PET-MAD-S 1.6 (machine-learned potential) run on hexagonal close-packed Zn, biaxial ε∥ = +1.5%, (11-20) plane (remark: doubtful: it relaxed to a cell whose proportions differ from the given one's by over 8%) finished: volume = 15.5 Å³/atom [experiment: unstrained Zn (P63/mmc): volume 15.21 Å³/atom (diffraction)]
hybrid DFT (HSE06) run on rock-salt SeSr finished: calculated smallest direct gap = 3.678 eV [experiment: smallest direct gap 4.47 eV (single crystal, optical spectra)]
MACE-MPA-0 (machine-learned potential) run on tetragonal AlRu2Ta (space group No. 123) finished: shear modulus (Hill average) = 132.0 GPa, Young's modulus (Hill average) = 340.3 GPa, elastic constant C11 = 449.0 GPa, elastic constant C12 = 174.1 GPa, elastic constant C13 = 168.6 GPa, elastic constant C33 = 495.9 GPa
DFT (PBEsol) run on C (space group Fd-3m), -2% biaxial strain in the (001) plane finished: volume = 5.4 Å³/atom [experiment: unstrained C (Fd-3m): volume 5.67 Å³/atom (293 K, diffraction)]
DFT (PBE) run on A7 Sb finished: lowest optical phonon at the zone centre (negative if imaginary) = 106.4 cm⁻¹
BLYP+D3(BJ) run on hexagonal Na3Sb (space group P63/mmc) finished: calculated band gap = 0.87 eV [experiment: band gap 1.1 eV (hexagonal, Na3As type, n-type)]
DFT (PBEsol) run on CuAu-ordered Al0.5Ga0.5As (space group No. 115) finished: shear modulus (Hill average) = 41.12 GPa, Young's modulus (Hill average) = 103.3 GPa, Poisson's ratio (Hill average) = 0.257, Vickers hardness (empirical estimate) = 6.209 GPa, longitudinal speed of sound in a polycrystal = 5.293 km/s
DFT (PBEsol) run on antifluorite Na2Se, +3% strain along the [001] axis, no transverse cell relaxation finished: energy relative to the unstrained cell = 3.030 meV/atom, uniaxial stress, positive in tension = 1.336 GPa
DFT (PBEsol) run on rock-salt CaO (space group No. 225), under 16 GPa finished: lattice constant a = 4.598 Å, density = 3.831 g/cm³, mean distance to the nearest neighbour = 2.299 Å, shortest distance from O to its first shell of neighbours = 2.299 Å, longest distance from O to its first shell of neighbours = 2.299 Å, change in volume = -10.31 % [experiment: CaO (NaCl type, Fm-3m) at ambient pressure: a = 4.812 Å; CaO (lime, Fm-3m) at ambient pressure: density 3.37 g/cm³]
revTPSS run on L1₂-ordered AgPt3 finished: density of states within about 0.4 eV of the Fermi level = 0.842 states/eV per atom
DFT (PBE) run on sphalerite-type CdTe finished: electron effective mass = 0.05 m_e [experiment: electron mass 0.098 m_e]
DFT (PBEsol) run on TiRu2 (space group I4/mcm) finished: density of states within about 0.4 eV of the Fermi level = 1.062 states/eV per atom, highest zone-centre vibration of the computed cell = 398.7 cm⁻¹